Computed values

[r2SCAN meta-GGA] Hf7C2N5 (I4/mmm): E_form = -1.72 eV per atom
[r2SCAN meta-GGA] cubic rubidium calcium cadmium fluoride Rb2CaCdF6 (No. 225): unit-cell parameter a = 8.863 Å
[HISS+SOC] cubic Mg-Nb-Os-Ga compound MgNbOsGa (No. 216), (110) surface, t_film = 11.0 Å: computed bandgap = 0.00 eV
[r2SCAN meta-GGA] tetragonal Al2 N1 P1 (No. 115), substitutional Ge impurity at the N site, 1 in every 8 substituted: unit-cell parameter a = 3.551 Å, lattice parameter c = 4.931 Å, doped-site bond distance d_avg, averaged over the 4 nearest neighbours = 2.471 Å, change in average atomic volume = 5.001 %
[GGA-PBEsol] orthorhombic cobalt silicide Co3Si (No. 63), (010) surface, t_film = 11.0 Å: magnetic moment per atom = 0.78 μB per atom
[PBEsol+DMFT] VCo3 (R-3m), (0001) surface, 8.0 Å film: largest local d moment surviving at long times in the paramagnet = 0.486 μB, maximum instantaneous local moment of a d shell = 1.962 μB, QP mass enhancement = 1.693
[HISS] stannite Cu2ZnGeS4 (I-42m), Fe substituting for Cu, 1 in 10 (remark: doubtful): computed widest band gap in the vicinity of the Fermi level = 1.579 eV; vs experimental value: undoped Cu2ZnGeS4 (stannite, I-42m): band gap 2.25 eV (300 K, direct)
[PET-OMat-S (machine-learned potential)] TaMnFeSn (F-43m), (110) surface, 12.9 Å film: surface formation energy = 1.82 J m⁻²
[HSE06 hybrid DFT] monoclinic Hf-Ta-W compound HfTa5W6 (No. 12), neutral interstitial N atom, 24 atoms/cell: mean density of states in a window of roughly ±0.4 eV centred on EF = 0.588 states/eV per atom
[r2SCAN meta-GGA] tetragonal tantalum phosphide TaP (No. 109), substitutional S impurity at the P site, 1 in every 18 substituted: substitution energy E_sub = -0.11 eV
[r²SCAN+rVV10] orthorhombic Mn-Co-Al compound Mn2Co3Al (No. 65), (010) surface, t_film = 11.9 Å: work function = 4.79 eV
[MACE-MPA-0 (machine-learned potential)] hexagonal Nb-Cu-Zn compound Nb2CuZn3 (No. 194): K0 = 142 GPa
[r²SCAN+D3(BJ)-ATM] chalcopyrite AgGaSe2, substitutional P impurity at the Se site, 1 in every 16 substituted: M_tot per cell = 1 μB, maximum site-projected spin moment = 0.264 μB
[HSE06 hybrid DFT] cubic Mg-Pt-Ni-Al compound MgPtNiAl (No. 216), (110) surface, t_film = 12.8 Å: work function = 4.45 eV
[WC] tetragonal cadmium zinc telluride CdZn4Te5 (No. 82), (100) surface, t_film = 9.7 Å: ionization potential = 5.12 eV
[HSE06 hybrid DFT] orthorhombic Fe-Al compound FeAl (No. 74), (010) surface, t_film = 8.0 Å: computed bandgap = 0.00 eV; vs experimental value: bulk FeAl (Pm-3m): band gap 0 eV (metallic, no gap)
[r2SCAN meta-GGA] RbAgInCl6 (C2), (100) surface, 10.4 Å film: mean NN distance = 2.519 Å, separation of the film's two opposite outermost atomic planes = 9.914 Å, shortest nearest-neighbor distance = 2.352 Å
[GGA-PBEsol] tetragonal lanthanum rhodium germanide LaRhGe (No. 109), (110) surface, t_film = 12.2 Å: work function = 3.49 eV
[revPBE0] cubic B1 C4 Li1 N4 (No. 215): computed widest band gap in the vicinity of the Fermi level = 8.882 eV, computed energy gap between occupied and unoccupied states = 8.882 eV
[vdW-DF3-opt1] tetragonal Ta-Ni compound TaNi (No. 123), neutral interstitial C atom, 32 atoms/cell: mean density of states in a window of roughly ±0.4 eV centred on EF = 0.874 states/eV per atom
[r²SCAN+D3(BJ)] orthorhombic Se3 Te1 Zn4 (No. 25), substitutional Br impurity at the Te site, 1 in every 4 substituted: substitution energy E_sub = 0.56 eV
[r²SCAN+D3(BJ)] monoclinic platinum tin niobium sulfide PtSn2Nb2S10 (No. 8), 2D form, thickness 1 layer: ionization potential = 5.82 eV
[rev-vdW-DF2] monoclinic Br2 Cl1 Cr1 (No. 12), 2D form, 2 monolayers: maximum site-projected spin moment = 2.884 μB
[r2SCAN meta-GGA] tetragonal zirconium tungsten silicide Zr2WSi2 (No. 127): mean density of states in a window of roughly ±0.2 eV centred on EF = 0.303 states/eV per atom